Computed values

h-WO3 (P6/mmm) | LDA | atomic volume: 14.8 Å^3/atom; vs experimental value: volume = 14.99 Å³/atom (diffraction)
CdZnO2 (Cm), -0.75% biaxial strain parallel to (001) | CHGNet 0.3.0 (machine-learned potential) | atomic volume: 14.5 Å^3/atom